DFT results

GGA-PBEsol gives PbGeSSe (space group Pmc21) (-1% biaxial strain in the (010) plane) a calculated direct band gap of 0.941 eV.

Experimentally, SiC (P63mc) has a band gap of 3.02 eV (6-layer polytype, an indirect gap, less the exciton's binding energy, at 4.2 K, by photoluminescence). HSE06+D3(BJ) predicts that 6H-SiC (space group P63mc) (started as P63mc (form 2)) (remark: doubtful: the step to a band edge, which was taken from another method's bands, may not hold here) has a calculated bandgap energy of 2.97 eV.

GGA-PBEsol predicts that Ta3Si3C5 (space group Cm, No. 8) has an atomic volume of 10.5 Å^3/atom.

GGA-PBE gives Au3Rh3Mn2 (space group P-4m2, No. 115) an electronic density of states near the Fermi level (within about 0.2 eV) of 0.963 states/eV per atom, a spin polarization P close to the Fermi level of 31.08 % and a largest on-site spin moment of 4.103 μ_B.

As measured, Be5Sc (P6/mmm) has a density of 2.381 g/cm³ (X-ray density) and a = 4.55, c = 3.5 Å (CaCu5 type). GGA-PBEsol predicts that Be5Sc (space group P6/mmm) has a volumetric mass density of 2.433 g/cc, a mean nearest-neighbor separation of 2.252 Å, a lattice constant a of 4.495 Å, a c lattice constant of 3.512 Å and an average of the 18 shortest interatomic distances from the Sc site of 2.766 Å.

r²SCAN gives Sr6N2BiSb (space group Fm-3m, No. 225) an atomic volume of 28.3 Å^3/atom.

MACE-MPA-0 (machine-learned potential) gives MgWO4 (space group I41/amd) a C11 of 53.86 GPa, a C12 of 207.4 GPa, a C13 of 70.13 GPa, a C33 of 95.82 GPa and a C44 of -35.34 GPa.

GGA-PBE predicts that 4Hb-TaSe2 (space group P63/mmc) (-2.4% biaxial strain in the (0001) plane) has an electronic density of states near the Fermi level (within about 0.4 eV) of 0.500 states/eV per atom.

GGA-PBE gives Al3GaZn2O8 (space group Cm, No. 8) (-0.75% biaxial strain in the (001) plane) a ΔE vs. the undeformed cell of 0.959 meV/atom and an average in-plane stress (σxx + σyy)/2 (tensile > 0) of -1.791 GPa.

GLLB-SC gives ordered W0.5Mo0.5Se2 (space group P-6m2, No. 187) an average electron effective mass of 0.50 m_e.

GGA-PBEsol predicts that HFeSe2 (space group P-1, No. 2) (at 6 GPa) has a lattice constant a of 5.637 Å, a cell parameter along the b axis of 5.609 Å, a c lattice constant of 7.572 Å, a volumetric mass density of 6.424 g/cc, a mean nearest-neighbor separation of 1.969 Å and a d_avg (Se site to first-shell neighbours) of 2.169 Å.

GGA-PBEsol gives TiWSi2 (space group Pmm2, No. 25) (+2% biaxial strain in the (001) plane) an electronic density of states near the Fermi level (within about 0.2 eV) of 0.399 states/eV per atom, a mean Fermi velocity ⟨vF⟩ of 6.108 10⁵ m/s and an average in-plane stress (σxx + σyy)/2 (tensile > 0) of 6.399 GPa.

Measurements on unstrained SnSb2Te4 (R-3m) find a volume of 31.94 Å³/atom (diffraction). rev-vdW-DF2 gives SnSb2Te4 (space group R-3m, No. 166) (-2.4% uniaxial strain along [11-20]) an atomic volume of 32.4 Å^3/atom.

MACE-MPA-0 (machine-learned potential) predicts that AgFe (space group P4/mmm, No. 123) (on the lattice of FePt) (remark: without LO-TO splitting) has a highest phonon wavenumber at q = 0 (without LO–TO splitting) of 266 cm-1.

optB88-vdW gives WHfN2 (space group P-6m2, No. 187) an atomic volume of 10.9 Å^3/atom.

Experimentally, ZnO (P63mc) has a band gap of 3.3 eV (298 K). HSE06@PBE gives zinc oxide (ZnO) (space group P6_3/mmc, No. 194) a calculated bandgap energy of 2.37 eV.

Experiment gives SnS2 (phase not stated) a band gap of 2.18 eV (bulk). r2SCAN+D3(BJ) gives tin disulfide (SnS2) (space group I4/m, No. 87) a calculated bandgap energy of 0.54 eV.

GGA-PBEsol predicts that GaFe2InO6 (space group P-3m1, No. 164) (no spin) has a lattice constant a of 3.152 Å, a c lattice constant of 11.94 Å, a volumetric mass density of 6.342 g/cc and a mean nearest-neighbor separation of 1.923 Å.

mBJ predicts that strontium gallium tantalate (Sr2GaTaO6) (space group I4/m, No. 87) (remark: doubtful) has a directional harmonic mean hole mass ⟨1/mh*⟩⁻¹ of 1.721 m_e.

r²SCAN predicts that MgAg2In (space group Fm-3m) has a volumetric mass density of 7.875 g/cc, a mean nearest-neighbor separation of 2.897 Å, a lattice constant a of 6.689 Å and an average of the 8 shortest interatomic distances from the In site of 2.897 Å.

PBE+SOC predicts that lithium niobite (LiNbO2) (space group P6_3/mmc, No. 194) (at 4.5 GPa) has an average electron effective mass of 1.62 m_e.

r²SCAN predicts that Ta3WC4 (space group C2/m) has an atomic volume of 11.0 Å^3/atom.

DFT-LDA predicts that ordered AlP0.6As0.4 (space group R3m, No. 160) has an average electron effective mass of 0.31 m_e.

GGA-PBEsol gives Mg2Cd2Se3Te (space group P3m1) a θD from the mean sound velocity of 189.3 K.